Calculated properties

GeI₂ [No. 186], ultrathin sheet, thickness of 2 layers
functional: r2SCAN+rVV10
average nearest-neighbor distance: 3.001 Å
vertical distance between the top and bottom atoms: 10.43 Å
mean interlayer spacing ⟨d⟩: 6.934 Å

Sr4CaB3PN5 [P4/mmm], close pair
functional: BEEF-vdW
near-Fermi-level density of states (DOS, window half-width ≈ 0.4 eV): 0.284 states/eV per atom

SrSiO₃ [No. 33]
functional: GGA-PBEsol
formation enthalpy: -3.0 eV atom⁻¹
measured: SrSiO3 (C2/c): formation enthalpy = -3.386 eV/atom (298 K, Kubaschewski's thermochemical tables)

Cs₂ZnF₅ [No. 123], neutral point defect Va_F (5-fold site), 32-site supercell
functional: r2SCAN+SOC
near-Fermi-level density of states (DOS, window half-width ≈ 0.4 eV): 0.474 states/eV per atom

(100)-oriented Pd₅Se surface [No. 12], film 7.7 angstroms in thickness
functional: r2SCAN+SOC
near-Fermi-level density of states (DOS, window half-width ≈ 0.2 eV): 0.876 states/eV per atom

Nb₂Ru [No. 164], neutral point defect Va_Nb (next to 3 Nb and 5 Ru), 54-site supercell
functional: r2SCAN meta-GGA
mean outward NN displacement Δr around the defect: -0.001 Å
largest displacement magnitude among host-lattice atoms: 0.072 Å

Hf₂MnIr [No. 225], point defect Cu_Ir, 1/8 substitution
functional: r2SCAN meta-GGA
near-Fermi-level density of states (DOS, window half-width ≈ 0.4 eV): 0.306 states/eV per atom

BaVO₂H [No. 123], neutral point defect Oᵢ, 30-site supercell
functional: HISS
total spin magnetic moment of the cell: 12 μ_B
largest local spin magnetic moment μ_spin: 1.602 μ_B

LaVO4 [I41/a], (001) surface, 14.8 Å film
functional: HISS+SOC
IP: 8.5 eV

(110)-oriented V₃Mn surface [No. 225], film 8.2 angstroms in thickness
functional: DFT-LDA
remark: doubtful: it includes the strain energy of another functional's geometry
surface energy σ: 3.1 J/m^2

Cu2CrSe4, sheet
functional: HISS
electron affinity χ: 4.4 eV

(110)-oriented MgInSnBi surface [No. 99], film 14.6 angstroms in thickness
functional: r2SCAN meta-GGA
average nearest-neighbor distance: 3.135 Å
height difference between the highest and lowest nuclei in the film: 12.35 Å
min. internuclear distance: 3.042 Å

TaCrAlC [No. 186]
functional: HSE06 hybrid DFT
calculated energy gap: 0.0 eV

Ti3Rh2Pt2 [C2/m], (001) surface, 6.3 Å film
functional: HSE06 hybrid DFT
workfunction: 4.4 eV

Sc4GeCBi [P21/m], Au substituting for Bi, 1 in 4
functional: MS-B86bl
remark: doubtful: it includes the strain energy of another functional's geometry
energy of substitution: -0.4 eV

(10-10)-oriented ScNb₂B₆ surface [No. 191], film 13.9 angstroms in thickness
functional: DFT-LDA
near-Fermi-level density of states (DOS, window half-width ≈ 0.2 eV): 0.233 states/eV per atom

Ti₄MoAl₃ [No. 8], point defect Pb_Al (next to 4 Al, 2 Mo and 6 Ti), 1/15 substitution
functional: AM05
near-Fermi-level density of states (DOS, window half-width ≈ 0.4 eV): 0.863 states/eV per atom

MgZr4Cu [P4/mmm]
functional: r2SCAN meta-GGA
near-Fermi-level density of states (DOS, window half-width ≈ 0.2 eV): 0.717 states/eV per atom

V₅S₈ [No. 12], point defect Mg_V (site 1 of 3), 1/10 substitution
functional: MACE-MPA-0 (machine-learned potential)
energy of substitution: -0.3 eV

Ba2ZnO3 [C2/c]
functional: PBE0-1/3
calculated max. energy gap near EF: 5.912 eV
calculated energy gap between occupied and unoccupied states: 5.912 eV

WReS2Te2 [Cm]
functional: vdW-DF-cx
near-Fermi-level density of states (DOS, window half-width ≈ 0.4 eV): 0.198 states/eV per atom

CrB-type YGe
functional: GGA-PBEsol
average volume per atom: 22 A^3/atom

HfNb₂Mo₈ [No. 12]
functional: TM
near-Fermi-level density of states (DOS, window half-width ≈ 0.4 eV): 0.604 states/eV per atom

rhombohedral MoB₂, vanadium at the Mo position, 1/8 substitution
functional: r2SCAN+rVV10
energy of substitution: -0.7 eV